Computed values

| Compound | Space group | Case | Theory | Result | experiment |
|---|---|---|---|---|---|
| GaRhSiO5 | Pnnm | - | DFT-r2SCAN | net moment 0.00 μB/atom | - |
| O16 Re2 W3 | C2 | - | r2SCAN+U+rVV10 | calculated band gap 2.78 eV | - |
| chalcostibite CuSbS2 | Pnma | - | r2SCAN+D4 | volume 20.6 Å³/atom | volume = 20.70 Å³/atom (diffraction) |
| Cd2OF2 | P-3m1 | - | HSE06+D3 | volume 13.0 Å³/atom | - |
| H2 Mg1 O4 Sn1 | C2/m | scheme: MBD-FI, parts: layers | HSE06+TS (on r2SCAN+rVV10's structures) | exfoliation energy in HSE06+TS 80.3 meV/Å² | - |
| Mg2 O3 Zn1 | C2/m | - | DFT-r2SCAN | hole self-trapping energy 0.49 eV; depth of the self-trapped hole's level 1.49 eV | - |
| AgSbTe2 | P4/mmm | (210) surface | r2SCAN+rVV10 | surface energy 0.42 J/m2 | - |
| Cr4 Li1 N5 | I4/m | - | DFT-r2SCAN | density 5.53 g/cm³; energy above competing phases 66 meV/atom; cohesive energy 4.69 eV/atom; states at Fermi level 0.41 per eV per atom | - |
| CuMg3AlTe5 | P1 | - | r2SCAN+rVV10 | volume 30.7 Å³/atom | - |
| Ga7 In1 Mg4 Te16 | P4̄ | - | DFT-r2SCAN | energy of formation -0.58 eV/atom | - |
| Cu2 Ni3 Pb1 | P4/nmm | - | DFT-r2SCAN | volume 14.4 Å³/atom | - |
| Ce7 Na12 O21 | P1 | - | DFT-r2SCAN | hole self-trapping energy 1.04 eV; depth of the self-trapped hole's level 2.21 eV | - |